With HSE06+D3(BJ), we obtain for orthorhombic SiSe2 a computed widest DOS gap near the Fermi level E_F of 2.678 eV and a computed E_LUMO − E_HOMO of 2.678 eV. Measurements on SiSe2 (phase not stated) find a band gap of 2.4 eV.
With r²SCAN+D3(BJ)-ATM, we obtain for MgZn7SeTe7 (Pmm2, #25) a conduction-band effective mass of 0.13 m₀.
Calculations on the (110) surface of BaAg3Sb2 (C2/m) (13.2 Å film) with PET-OMAD-S (machine-learned potential) yield a surface formation energy of 0.6 J m⁻².
Calculations on a neutral Cu vacancy defect (site 2 of 2) in Cu6Zn6In (C2/m, #12) (26-atom cell, from the pure elements) with HSE (remark: doubtful: it includes the strain energy of another functional's geometry) yield a formation energy of 0.9 eV.
With PET-OMat-S (machine-learned potential), we obtain for a neutral Pd vacancy defect (next to 2 Fe, 4 Pd and 6 Pt) in Fe2Pt5Pd5 (C2/m, #12) (36-atom cell, from the pure elements) a formation energy of 1.2 eV.
Calculations on Zr2PdNi3Al2 (P3m1) with r²SCAN yield a density of states N(E) averaged over approximately E_F ± 0.4 eV of 0.576 states/eV per atom.
With PET-MAD-S 1.6 (machine-learned potential), we obtain for Ti4Mo3 (Cm, #8) a ΔH_f of -0.1 eV per atom.
Calculations on Cl substituting for I in a sheet of ordered AuBr0.5I0.5 (1 in 9) with rMS-RPBEl (remark: doubtful) yield an IP of 4.7 eV.
With HSE, we obtain for a (11-20)-oriented surface of InGa4P2Sb3 (R3m, #160) (8.4 Å film) an IP of 5.2 eV.
With r²SCAN, we obtain for Se substituting for P in paraelectric SnPS3 (1 in 8) an average nearest-neighbor distance at the 4-coordinate dopant site of 2.383 Å.
With r²SCAN, we obtain for Ga substituting for Sc (next to 3 Se and 3 Te) in Sc3Te2Se2 (P-1, #2) (1 in 12) a density of states N(E) averaged over approximately E_F ± 0.4 eV of 0.296 states/eV per atom.
Calculations on the (110) surface of MgZn2Te3 (C2221) (17.7 Å film) with AM05 yield an IP of 5.5 eV.
With GGA-PBEsol, we obtain for a neutral Ga vacancy defect in RuGa (P4/mmm, #123) (under -1.5% of biaxial strain in the (001) plane, 32-atom cell, Ga-rich) a formation energy of 3.2 eV.
With HSE, we obtain for K8CaSe9 (Cm, #8) (far pair) (remark: doubtful: it includes the strain energy of another functional's geometry) an E(pair) − E(isolated defects) of -1.403 eV.
Calculations on InAl2Ga3PAs5 (Cm, #8) with r²SCAN yield a density of 4.661 g cm⁻³, a mean NN distance of 2.438 Å, an a-axis lattice constant of 17.59 Å, a cell parameter along the b axis of 4.040 Å, a c lattice constant of 8.073 Å and an interaxial angle β in the conventional cell of 103.3 °.
Calculations on VSn2TaTe7Se (Pm, #6) with r²SCAN+D3(BJ) yield a ΔH_f of -0.3 eV per atom.
With HSE, we obtain for a neutral O vacancy defect (site 5 of 6) in Zn3InFeO6 (R3m, #160) (33-atom cell) (remark: not the ground state) a density of states N(E) averaged over approximately E_F ± 0.4 eV of 0.040 states/eV per atom, a spin polarization near the Fermi level of -15.38 %, a total magnetic moment per cell of 15 Bohr magnetons and a maximum spin magnetic moment on a single atom of 4.066 Bohr magnetons.
With GGA-PBEsol, we obtain for Na2PSe3 (Cmce, #64) an a-axis lattice constant of 11.68 Å, a cell parameter along the b axis of 13.12 Å and a c lattice constant of 7.965 Å. As measured, it has a = 11.836, b = 13.311, c = 8.061 Å (on the paper's own axes).
Calculations on a (100)-oriented surface of ordered InP0.6As0.4 (C2, #5) (18.8 Å film) with optB88-vdW yield a computed direct band gap of 0.678 eV. Experiment gives InP0.6As0.4 (alloy, F-43m) a band gap of 0.93 eV (film, 4 K, photoluminescence).
Calculations on a (10-11)-oriented surface of V4Pt (R-3m, #166) (7.0 Å film) with PET-MAD-S 1.6 (machine-learned potential) yield a surface formation energy of 3.0 J m⁻².
Calculations on Cd substituting for In (site 2 of 2) in CaIn2SnTe4 (P2/m, #10) (1 in 8) with rev-vdW-DF2 yield a density of states N(E) averaged over approximately E_F ± 0.4 eV of 0.400 states/eV per atom.
Calculations on V2Nb2C3Si (P3m1, #156) with MS-PBEl yield a density of states N(E) averaged over approximately E_F ± 0.4 eV of 0.526 states/eV per atom.
Calculations on ZrMnGe2 (P4/nmm, #129) with HISS yield a density of states N(E) averaged over approximately E_F ± 0.2 eV of 0.297 states/eV per atom, a spin polarization near the Fermi level of 10.03 % and a maximum spin magnetic moment on a single atom of 4.046 Bohr magnetons.
With r²SCAN, we obtain for NbCuSn (Pnma, #62) an a-axis lattice constant of 6.645 Å, a cell parameter along the b axis of 3.910 Å, a c lattice constant of 7.893 Å, a density of 8.912 g cm⁻³, a mean NN distance of 2.589 Å and a separation of the closest pair of atoms of 2.486 Å.
With GGA-PBEsol, we obtain for Ni substituting for Cu in La3Cu4Al4 (I-42m, #121) (1 in 12) a density of states N(E) averaged over approximately E_F ± 0.4 eV of 0.623 states/eV per atom.
Calculations on Li substituting for Cd (site 2 of 4) in MgCd4S2Se3 (Cm, #8) (1 in 12) with r²SCAN yield a substitutional energy of 0.3 eV.
Calculations on a (001)-oriented surface of Sc6Ag5Sn (Immm, #71) (14.4 Å film) with r²SCAN yield an electron work function of 3.7 eV.
Calculations on SrMg4AgZn2 (R-3m, #166) with PET-MAD-S 1.6 (machine-learned potential) yield an elastic stiffness coefficient c44 of 17.25 GPa and a Poisson's ratio (Voigt–Reuss–Hill average) of 0.294.
Calculations on a neutral Se vacancy defect (site 2 of 2) in ordered ZnS0.5Se0.5 (Pmc21, #26) (32-atom cell, from the pure elements) with PBEsol+D3(BJ) (remark: doubtful: it includes the strain energy of another functional's geometry) yield a formation energy of 3.5 eV.
With r²SCAN+SOC, we obtain for a (110)-oriented surface of Nb4W3Mo4 (C2/m, #12) (13.3 Å film) an electron work function of 4.3 eV.
With HSE, we obtain for WSnS3Se (Imm2, #44) a computed band gap of 0.0 eV.
With r²SCAN, we obtain for a (110) film of MgPd2Cu (about 11 Å thick, with Au for the outermost Cu) an electron work function of 4.4 eV.